Simulation summary

Compound  Space group  Case  expt.  Theory  Remark  Result
GaAl₂In₃P₃As₃  P31m  -  -  PBE  -  Vickers hardness (empirical model) 5.034 GPa; vL (polycrystal) 4.916 km s⁻¹; transverse elastic wave velocity in the polycrystal 2.764 km s⁻¹; Debye temperature derived from elastic moduli 313.5 K
Ti₄Ba₂PbSrO₁₂  I4/mmm  -  -  MACE-MPA-0 (machine-learned potential)  doubtful: the cell and its end members may not have kept one structure  ΔH_mix relative to SrBaTi₂O₆ (P4/mmm) and PbBaTi₂O₆ (P4/mmm) -2.921 meV per atom
matlockite-type SrFCl  P4/nmm  O substituting for F, 25% O  -  r2SCAN  -  a-axis lattice constant 4.202 Å; cell parameter along the c axis 6.829 Å; average bond length at the dopant site (4 nearest neighbors) 2.520 Å; ΔV_atom/V_atom 1.372 %
lutecium (Lu)  P6₃/mmc  -  band gap 0 eV (a metal, no gap)  PBE+D3(BJ)  -  calculated energy gap 0.00 eV
hafnium dioxide (HfO₂)  P4₂/nmc  (100)-oriented surface, film thickness 5.3 Å  HfO2 (phase not stated): electron affinity 2.7 eV  PBEsol  -  CBM depth below vacuum 2.13 eV
GaInSeTe  -  two-dimensional (2D) nanosheet  -  HSE06@PBE  doubtful  CBM depth below vacuum 3.63 eV
ferrous selenide (FeSe)  P4/nmm  two-dimensional (2D) nanosheet, 1 ML  -  LDA  doubtful  N(E) within ~0.2 eV of EF 0.718 states/eV per atom
CoFe₃ (100)  Pmma  film thickness 7.9 Å  -  PBEsol  doubtful  spin polarization around the Fermi energy -32.51 %
Ga₂In₃P₃As₂  R3m  -  -  PET-OMat-S (machine-learned potential)  -  C44 29.02 GPa; ν_VRH 0.264; Vickers hardness (empirical model) 4.923 GPa; vL (polycrystal) 4.629 km s⁻¹; transverse elastic wave velocity in the polycrystal 2.620 km s⁻¹; Debye temperature derived from elastic moduli 295.1 K
Ge₅C  Imm2  -  -  PBE  -  average volume per atom 19.5 Å³/atom
anti-NiAs-type niobium(III) nitride  -  substitutional phosphorus on the nitrogen site, 1/18 substitution  -  vdW-DF-C09  doubtful: it includes the strain energy of another functional's geometry  substitution energy 4.35 eV
HfSnGeSiO₈  Pmmm  -  -  PBE  -  CBM effective mass 0.29 m_e
HfSSe  P2/m  two-dimensional (2D) nanosheet, layer count 2  -  PBE0@PBE  -  calculated minimum direct energy gap 2.118 eV
ZrSiO4  F-43m  (110) surface, 11.7 Å film  -  PBE+D2  -  CBM depth below vacuum 4.53 eV
SrKCO₃F (112̄0)  P6̄m2  film thickness 10.5 Å  -  r2SCAN  -  CBM depth below vacuum 1.41 eV
SnGeS2Se2  Pm  -  -  HSE06  -  calculated energy gap 0.97 eV
Ge₃Si  P3m1  substitutional arsenic on the silicon site (site 2 of 2), 1/8 substitution  -  r2SCAN  doubtful: it includes the strain energy of another functional's geometry  substitution energy 0.37 eV
face-centered cubic cobalt metal  -  substitutional gold atom, 1/27 substitution  -  PBE  -  substitution energy 0.74 eV
cadmium selenogallate (CdGa₂Se₄)  C2  -  CdGa2Se4 (defect chalcopyrite, I-4): density 5.32 g/cm³  r2SCAN  -  a-axis lattice constant 8.226 Å; length of lattice vector b 10.80 Å; cell parameter along the c axis 5.817 Å; crystal density 5.158 g/cc; avg. NN distance rNN 2.456 Å; mean nearest-neighbour (NN) distance of gallium for a coordination number of 4 2.423 Å
GaIn₂As₂Sb  P3m1  neutral antimony monovacancy, 24-atom supercell  -  PBE  -  average outward relaxation of the first-neighbor shell around the defect -0.261 Å; maximum host-atom displacement 0.502 Å
L10 PtPd (101)  -  film thickness 6.8 Å  -  PET-MAD-S 1.6 (machine-learned potential)  -  specific surface energy 1.67 J/m²
Cd5S3Se2  I-4m2  (100) surface, 8.4 Å film  -  r2SCAN  -  avg. NN distance rNN 2.528 Å; z_max − z_min of the slab's atomic positions 6.942 Å; minimum nearest-neighbour distance 2.481 Å
ZrO2  P42/nmc  neutral Zr vacancy, 24-atom cell  -  r2SCAN+rVV10  doubtful  total magnetic moment per cell 4 μB
CoB  Pnma  -  -  PBE  doubtful: it includes the strain energy of another functional's geometry  heat of formation -0.38 eV/atom
Ag₂Pd  C2/m  -  -  PBEsol  -  N(E) within ~0.2 eV of EF 0.312 states/eV per atom
InGaSSe  -  As substituting for S in a sheet, 1 in 9  -  PBEsol  doubtful  substitution energy 1.67 eV
AlWN₂ (112̄0)  P3m1  film thickness 7.4 Å  -  AM05  -  N(E) within ~0.2 eV of EF 0.177 states/eV per atom
Pd₂KO₃  R3̄m  -  -  HSE06  -  calculated widest DOS gap near the Fermi level EF 1.827 eV; calculated electronic gap between occupied and empty levels 1.827 eV
Al₂NiCo  Pmma  neutral aluminum-on-nickel antisite, 32-atom supercell, referenced to the pure elements  -  PBEsol  -  formation energy 1.59 eV
SiSn  Pmma  substitutional antimony on the tin site, 1/16 substitution  -  r2SCAN  -  substitution energy 0.51 eV
Co2ZnSn  P4/mmm  (110) surface, 8.6 Å film  -  PBEsol  -  N(E) within ~0.2 eV of EF 0.881 states/eV per atom; spin polarization around the Fermi energy -12.82 %; maximum local spin moment 0.138 μB
In₂AuAgN₂I₂  C2  -  -  LDA  doubtful: the gap is so narrow that the bands may be crossed or inverted  calculated energy gap 0.02 eV